| compound | space group | case | theory | remark | result | lab value |
|---|---|---|---|---|---|---|
| LiS | P-62m | - | AM05 | - | formation enthalpy -0.9 eV per atom | - |
| Ge2Sc2Te5 | P-3m1 | - | HSEsol | - | theoretical band gap Eg 1.1 eV | - |
| ordered PbZr0.5Ti0.5O3 | P4/mmm | starting symmetry: Pmmm | WC | - | structural energy difference relative to the P4/mmm form 0.00 meV atom⁻¹ | - |
| GaAlNP | P3m1 | - | PBEsol | - | length of lattice vector a 3.457 Å; lattice parameter c 5.808 Å; D_calc 3.914 g/cm^3; average nearest-neighbour interatomic distance 2.057 Å; shortest P nearest-neighbour distance 2.238 Å; longest P–X distance (X = first-shell neighbor) 2.383 Å | - |
| Mg3SSeTe | P3m1 | under an applied pressure of 1 GPa | PBE | - | electron effective mass m* 0.22 mₑ | - |
| TiSnS4 | P3m1 | - | PBEsol | doubtful | hole conductivity effective mass (directional harmonic mean) 0.728 mₑ | - |
| Ir3Te5Se | Cm | (010) in-plane biaxial strain of -1.6% | PET-MAD-S 1.6 (machine-learned potential) | - | E_strain 6.911 meV atom⁻¹; mean biaxial stress (tension positive) -2.989 GPa | - |
| α-quartz GeO2 | P3121 | - | rigid-ion Morse (force field) | - | atomic volume 17 Å³ per atom | volume = 13.53 Å³/atom (diffraction) |
| LaYAl2O6 | R32 | ε = +3.6% along [11-20], all other strain components zero | PBEsol | - | uniaxial stress (+ tensile, − compressive) 11.41 GPa | - |
| ordered Zr0.5Ti0.5Se2 | P-4m2 | - | r²SCAN | doubtful: it includes the strain energy of another functional's geometry | formation enthalpy -1.1 eV per atom | - |
| CuPt-ordered Ga0.5Al0.5As | - | under an applied pressure of 1 GPa | PET-OMat-S (machine-learned potential) | - | atomic volume 23 Å³ per atom | - |
| GdSmFe4Co13 | R3m | - | PBE+U | - | formation enthalpy -0.1 eV per atom | - |
| Sr3HfTi2O9 | P4/mmm | under an applied pressure of 5 GPa | MACE-MPA-0 (machine-learned potential) | - | atomic volume 13 Å³ per atom | - |
| NbWTa2S3Te3Se2 | P3m1 | (0001) in-plane biaxial strain of -3% | r²SCAN | doubtful: it includes the strain energy of another functional's geometry | E_strain 16.95 meV atom⁻¹ | - |
| 6H-SiC | P6_3mc | applied [11-20]–[0001] shear of +3.6% | EDIP (force field) | - | E_strain 5.922 meV atom⁻¹; shearing stress 5.033 GPa | - |
| ordered Ga0.25Al0.75N | P-43m | - | PBE | - | theoretical direct band gap 3.318 eV | Ga0.25Al0.75N (alloy, wurtzite, P63mc): band gap = 5.25 eV (film, 300 K, deep-UV photoluminescence) |
| Sc2AlY3N6 | P2/m | - | PBEsol | - | atomic volume 12 Å³ per atom | - |
| ordered MoS0.5SeTe0.5 | P3m1 | (0001) in-plane biaxial strain of +0.75% | PBE+D3(BJ) | - | hole conductivity effective mass (directional harmonic mean) 0.905 mₑ; E_strain 1.346 meV atom⁻¹; mean biaxial stress (tension positive) 1.565 GPa | - |
| ordered W0.5Mo0.5S1.5Se0.5 | P3m1 | +2.4% biaxial strain parallel to (0001), zero out-of-plane strain | LDA | - | hole conductivity effective mass (directional harmonic mean) 0.662 mₑ | - |
| Ti6BC3 | Amm2 | - | PET-OMat-S (machine-learned potential) | - | atomic volume 11 Å³ per atom | - |
| FeSbO4 | F222 | - | r²SCAN | doubtful: it includes the strain energy of another functional's geometry | formation enthalpy -1.6 eV per atom | - |
| ordered CdSe0.5Te0.5 | P3m1 | - | PBE | - | atomic volume 33 Å³ per atom | - |
| BaCl2 | Pnma | - | PBEsol | - | static dielectric constant 10 | static permittivity = 11.44 (291 K, at 63 MHz, powder value converted to compact solid, high-frequency powder measurement) |
| ordered CdSe0.5S0.5 | P-4m2 | ε_[100] = +1%, uniaxial | PBEsol | - | frequency of the lowest Γ-point optical mode (negative values denote imaginary frequencies) 47.24 cm^-1 | - |
| ordered W0.5Mo0.5O3 | P4cc | ε_[001] = +1.5%, uniaxial | PBEsol | - | length of lattice vector a 5.201 Å; lattice parameter c 8.052 Å; D_calc 5.731 g/cm^3; average nearest-neighbour interatomic distance 1.814 Å; shortest W nearest-neighbour distance 1.760 Å; longest W–X distance (X = first-shell neighbor) 1.901 Å | - |
| Ta3MnGa2C | Fd-3m | - | PBE | - | length of lattice vector a 11.65 Å | - |
| KMgMnF6 | Imma | - | PBE+U | - | formation enthalpy -3.2 eV per atom | - |
| Mg2CdCaSe4 | Cm | +3% biaxial strain parallel to (001), zero out-of-plane strain | GLLB-SC | - | theoretical band gap Eg 3.4 eV | - |
| AuTeI | P21/c | - | PBE+D3(BJ) | - | shortest Te nearest-neighbour distance 2.666 Å; longest Te–X distance (X = first-shell neighbor) 2.700 Å | - |
| CoAg3 | Pmm2 | - | PET-OMat-S (machine-learned potential) | - | formation enthalpy 0.3 eV per atom | - |
| ZrPtS4 | P2/m | - | LAK | - | theoretical direct band gap 1.261 eV | - |
| Ba2CuSe3 | P-6 | - | PBEsol | - | atomic volume 38 Å³ per atom | - |